Task: estimate the r²SCAN result for a neutral tin-on-strontium antisite defect in orthorhombic SrSnSeTe in Pmm2, no. 25 (32-atom cell, from the pure elements).
Answer: ΔEf 3.9 eV

Q: What does r²SCAN+SOC give for antimony at the germanium position (site 2 of 3) in orthorhombic Sr2Pd3InGe4 in C222, no. 21 (1 in 12)?
A: The D(E) averaged from about 0.4 eV below to about 0.4 eV above EF is 0.400 states/eV per atom.

Experiment gives NaSbS2 (P-1) a volume of 23.95 Å³/atom (diffraction).
Task: estimate the HSE06 result for monoclinic NaSbS2 in C2/m, no. 12.
Answer: atomic volume 23 A^3/atom

Q: What does PET-MAD-S 1.6 (machine-learned potential) give for cubic Na3LiCa4Tl4Sn4 in P-43m, no. 215?
A: The atomic volume is 27 A^3/atom.

Task: estimate the rev-vdW-DF2 result for a sheet of YFBr2 in Immm (1 layer).
Answer: IP 7.6 eV

Task: estimate the LDA result for a (11-20)-oriented surface of rhombohedral CsClF6 in R-3, no. 148 (11.8 Å film).
Answer: IP 8.3 eV

Q: What does r²SCAN give for a (110)-oriented surface of tetragonal HgS in P42/mnm, no. 136 (12.7 Å film)?
A: The electron affinity χ is 5.1 eV.

Q: What does r²SCAN give for silicon at the arsenic position (next to 1 Ca, 3 Y and 2 Zr) in monoclinic CaY2ZrAs4 in P2/m, no. 10 (1 in 16)?
A: The cell length a is 7.003 Å, the b-axis lattice constant is 4.055 Å, the cell length c is 7.080 Å, the average bond length at the dopant site (6 nearest neighbors) is 2.864 Å and the ΔV_atom/V_atom is 0.096 %.

Task: estimate the r²SCAN+D3(BJ) result for the (100) surface of Mg3SnSe4 in I-42m (15.4 Å film).
Answer: IP 5.5 eV

Q: What does GAM give for Hf substituting for Zr (next to 1 B and 5 N) in Zr5BN4 in I4/m (1 in 15)?
A: The D(E) averaged from about 0.4 eV below to about 0.4 eV above EF is 0.280 states/eV per atom.

Task: estimate the PBEsol result for tetragonal V4Fe5Al in P4/mmm, no. 123.
Answer: compression modulus 233 GPa

Q: What does HSE06 give for a neutral missing nickel atom in tetragonal Rh3Ni2 in I4/mmm, no. 139 (25-atom cell, Ni-rich) (remark: doubtful: it includes the strain energy of another functional's geometry)?
A: The ΔEf is 1.5 eV.

Task: estimate the r²SCAN result for a (110)-oriented surface of cubic ZrAu2Ga in Fm-3m, no. 225 (9.3 Å film).
Answer: mean distance to the closest neighbouring atom 2.799 Å, film thickness (nucleus to nucleus) 7.598 Å and shortest nearest-neighbor distance 2.724 Å

Task: estimate the WC result for trigonal Ru2RhAl3 in P-3m1, no. 164 (remark: doubtful: it includes the strain energy of another functional's geometry).
Answer: E_f -0.8 eV/atom

Q: What does r²SCAN give for Ga substituting for Pt (4-fold site) in La2IrPt3Si4 in P-4m2 (1 in 12)?
A: The D(E) averaged from about 0.4 eV below to about 0.4 eV above EF is 0.440 states/eV per atom.

Q: What does PBEsol give for Ca substituting for Sr (next to 4 Rh and 4 Si) in Sr2Rh2GeSi in P4mm (1 in 8)?
A: The D(E) averaged from about 0.4 eV below to about 0.4 eV above EF is 0.520 states/eV per atom.

Q: What does PET-OMAD-S (machine-learned potential) give for a (110)-oriented surface of tetragonal YHf4Ru5 in P4/mmm, no. 123 (9.1 Å film)?
A: The specific surface energy is 2.2 J m⁻².

Q: What does r²SCAN give for a neutral missing indium atom (site 6 of 6) in rhombohedral In6Al2P7Sb in R3m, no. 160 (48-atom cell) (remark: doubtful: the moment doesn't fit the electron count, so bands are partly filled on this k-mesh)?
A: The net spin magnetisation per cell is 1.75 Bohr magnetons and the largest on-site spin moment is 0.493 Bohr magnetons.

Q: What does r²SCAN give for ScZr12Al3 in P4/mmm?
A: The cell length a is 4.422 Å and the cell length c is 17.70 Å.

Task: estimate the LDA (VWN) result for W substituting for Ti (site 1 of 2) in gamma-Ti3O5 in C2/c (16.7% W).
Answer: D(E) averaged from about 0.4 eV below to about 0.4 eV above EF 0.463 states/eV per atom

Q: What does HSE06 give for a (010)-oriented film of Co5Pt6Cu (about 11 Å thick ({110} on the underlying tetragonal axes), with Ni for the outermost Co) (remark: doubtful: the cells may be in different spin or electronic states, so their differences needn't come from the stated change)?
A: The D(E) averaged from about 0.2 eV below to about 0.2 eV above EF is 0.279 states/eV per atom, the spin polarization around the Fermi energy is -15.51 % and the largest on-site spin moment is 2.445 Bohr magnetons.

Task: estimate the r²SCAN result for Zr substituting for La in LaAg2Al3 in P6/mmm (1 in 9).
Answer: D(E) averaged from about 0.4 eV below to about 0.4 eV above EF 0.286 states/eV per atom

Q: What does HSEsol give for a neutral missing zirconium atom in cubic Zr4Ru7Ge6 in Im-3m, no. 229 (34-atom cell)?
A: The D(E) averaged from about 0.4 eV below to about 0.4 eV above EF is 0.442 states/eV per atom.

Q: What does HSE06 give for the (11-20) surface of MgYAu2Zn2 in P-3m1 (4.4 Å film) (remark: doubtful: it includes the strain energy of another functional's geometry)?
A: The specific surface energy is 1.1 J m⁻².